| crystal | symmetry | case | theory | remark | result | experiment |
|---|---|---|---|---|---|---|
| Sn2ZnO3 | C2/m | - | DFT-LDA | doubtful | electron effective mass 0.62 m_e | - |
| NbWC | P3m1 | - | MACE-MPA-0 (machine-learned potential) | without LO-TO splitting | highest optical phonon frequency at Γ 446 cm^-1 | - |
| NaMnP | P4/nmm | - | HSEsol | - | largest atomic spin magnetic moment 2.574 μ_B | ordered moment 3.63 μB (for Mn, at 15 K, by neutron diffraction) |
| CsGdCdTe3 | Cmcm | substitutional antimony impurity at the tellurium site (Sb_Te) (3-fold site), 1/18 substitution | r2SCAN meta-GGA | - | cell spin magnetic moment 41 μ_B; largest atomic spin magnetic moment 7.017 μ_B | - |
| ScBi2FeO6 | R3 | neutral native oxygen interstitial (O_i), 30-atom supercell, referenced to the pure elements | DFT (PBEsol) | not the ground state | E_form 1.29 eV | - |
| rock-salt TaC | Fm-3m | (001) surface, 8.9 Å film | WC | - | mean density of states in a window of roughly ±0.2 eV centred on E_F 0.317 states/eV per atom | - |
| BaSr2Nb3O9 | P-3m1 | - | DFT (PBEsol) | - | ρ 6.176 g/cm3; average distance from each atom to its closest neighbor 2.180 angstrom; lattice constant a 5.714 angstrom; length of lattice vector c 6.991 angstrom; average distance d_avg from Sr to the 12 nearest atoms 2.849 angstrom; average distance d_avg from Ba to the 12 nearest atoms 2.870 angstrom | - |
| CsCdBr3 | P63/mmc | Sb substituting for Cd, 1 in 6 | PET-OMat-S (machine-learned potential) | - | substitutional energy 1.75 eV | - |
| HfTi7Si8 | Pm | neutral Ti vacancy (site 1 of 7), 32-atom cell | DFT (PBE) | - | mean density of states in a window of roughly ±0.4 eV centred on E_F 0.480 states/eV per atom | - |
| HfTa2C3 | I4/mmm | neutral antisite tantalum on the hafnium sublattice (Ta_Hf), supercell of 30 atoms | DFT (PBE) | - | mean density of states in a window of roughly ±0.4 eV centred on E_F 0.294 states/eV per atom | - |
| Sb2SeTe2 | R3m | nanosheet, 2 layers thick | HSE06@PBE | doubtful | conduction band minimum below the vacuum level 3.89 eV | - |
| rock salt gallium telluride | - | neutral antisite tellurium on the gallium sublattice (Te_Ga), supercell of 32 atoms | revPBE | - | mean density of states in a window of roughly ±0.4 eV centred on E_F 0.386 states/eV per atom | - |
| SrC2N2S2 | C2/c | - | DFT (PBEsol) | - | ρ 2.603 g/cm3; average distance from each atom to its closest neighbor 1.519 angstrom; lattice constant a 9.954 angstrom; b-axis length 6.521 angstrom; length of lattice vector c 8.011 angstrom; conventional unit cell angle β 90.55 ° | a = 9.855, b = 6.629, c = 8.196 Å (diffraction, on the paper's own axes) |
| 2H-tungsten disulfide | - | nanosheet, 2 layers thick | HSE06@PBE | - | computed E_g^dir 2.374 eV | bulk WS2 (P63/mmc): smallest direct gap 1.97 eV (spectroscopic ellipsometry) |
| TiMoP2 | Imm2 | S substituting for P (next to 4 Mo and 2 Ti), 1 in 18 | r2SCAN meta-GGA | - | substitutional energy -0.07 eV | - |
| A15 triniobium tin | - | neutral nitrogen interstitial (N_i), 32-atom host supercell, Sn-rich regime | r2SCAN meta-GGA | doubtful: it includes the strain energy of another functional's geometry | E_form -0.80 eV | - |
| Pb2SnGeCl8 | P2/m | - | PBEsol0 | - | computed VBM–CBM gap 4.14 eV | - |
| MoIr | R-3m | - | r2SCAN+rVV10 | - | mean density of states in a window of roughly ±0.2 eV centred on E_F 0.739 states/eV per atom; avg. Fermi velocity v_F 6.720 10⁵ m/s | - |
| BaZnAsF | P4/nmm | (100) surface, thickness t = 8.4 Å | SevenNet-l3i5 (machine-learned potential) | - | specific surface energy 0.40 J/m² | - |
| InGaSbAs | P3m1 | (11-20) surface, thickness t = 6.4 Å | DFT-LDA | - | specific surface energy 0.46 J/m² | - |
| rutile titanium dioxide | - | (100) surface, thickness t = 11.6 Å | DFT-LDA | doubtful: it includes the strain energy of another functional's geometry | specific surface energy 1.06 J/m² | TiO2 (rutile, P42/mnm): mean surface energy 2.2 J/m² (surface enthalpy) |
| α-rubidium tetrafluoroaluminate | P4/mbm | substitutional zinc impurity at the aluminum site (Zn_Al), 1/4 substitution | DFT (PBE) | - | lattice constant a 5.296 angstrom; length of lattice vector c 6.363 angstrom; doped-site bond distance d_avg, averaged over the 6 nearest neighbours 1.966 angstrom; relative change in volume per atom 2.276 % | - |
| ScSi2NbO8 | I-4m2 | substitutional gallium impurity at the silicon site (Ga_Si) (site 2 of 2), 1/6 substitution | DFT (PBEsol) | doubtful: it includes the strain energy of another functional's geometry | substitutional energy 5.82 eV | - |
| monoclinic lanthanum tantalate | - | (001) surface, thickness t = 7.6 Å | DFT-LDA | - | computed E_g^dir 4.063 eV | - |
| zinc-blende InSb | F-43m | (110) surface, 6.9 Å film | MS2 | - | conduction band minimum below the vacuum level 4.48 eV | electron affinity 4.59 eV (single crystal, (110) face, photoelectric threshold minus gap) |
| rock-salt ScAs | Fm-3m | - | r2SCAN meta-GGA | - | highest Gamma-point phonon wavenumber of the calculated cell 242.8 cm^-1 | - |
| platinum disulfide (PtS2) | - | neutral antisite sulfur on the platinum sublattice (S_Pt) in a sheet, 36-atom host supercell, Pt-rich regime | revPBE | doubtful: it includes the strain energy of another functional's geometry | E_form 3.24 eV | - |
| epsilon-titanium monoxide | - | (10-10) surface, thickness t = 7.1 Å | r2SCAN meta-GGA | doubtful: it includes the strain energy of another functional's geometry | specific surface energy 2.23 J/m² | - |
| silica (SiO2) | Pna21 | (010) surface, thickness t = 7.1 Å | MACE-MPA-0 (machine-learned potential) | - | specific surface energy 1.89 J/m² | SiO2 (amorphous): mean surface energy 0.27 J/m² (surface enthalpy) |
| In2AlBO6 | R32 | - | revTPSS | - | ΔH_f -1.99 eV per atom | - |
| Si6C5Ge | P1 | Bi substituting for Ge, 1 in 4 | DFT-LDA | - | mean density of states in a window of roughly ±0.4 eV centred on E_F 0.078 states/eV per atom | - |
| VTaO4 | F222 | - | DFT (PBEsol) | - | volume 12.1 Å³ per atom | - |